Calculated properties

| compound | space group | system | experiment | functional | remark | result |
|---|---|---|---|---|---|---|
| Mg2Sn2As3 | R3m | (11-20) surface, 4.1 Å film | - | r²SCAN | doubtful: it includes the strain energy of another functional's geometry | surface energy γ 0.43 J m⁻² |
| Heusler MnNi2Sb | - | - | - | WC | - | density of states within about 0.2 eV of the Fermi energy 0.552 states/eV per atom; Fermi velocity averaged over the Fermi surface 4.540 10⁵ m/s; spin polarization around the Fermi energy -10.64 %; highest spin magnetic moment among all atomic sites 3.456 μ_B |
| Sn2PbGe5Te2Se6 | Cm, no. 8 | - | - | LDA | doubtful: it includes the strain energy of another functional's geometry | formation energy -0.19 eV atom⁻¹ |
| MoCrSi2 | P21, no. 4 | - | - | GGA-PBEsol | - | shortest interatomic distance 2.340 Å |
| InBi | P4/nmm | (100) surface, 12.4 Å film | - | AM05 | - | density of states within about 0.2 eV of the Fermi energy 0.565 states/eV per atom |
| LiMgVO4 | Cmcm, no. 63 | Cd substitutional on Li, 1 out of 4 | - | GGA-PBEsol | - | substitution energy E_sub 3.82 eV |
| boron nitride | P-6m2, no. 187 | ultrathin sheet, 2L | BN (P-6m2): optical gap = 5.83 eV (film, 1 layer, UV-vis absorption) | LDA | - | theoretical band-gap energy 4.30 eV |
| SnGe2 | P-3m1, no. 164 | Sb substitutional on Sn, 1 out of 8 | - | LDA | doubtful | density of states within about 0.4 eV of the Fermi energy 0.179 states/eV per atom |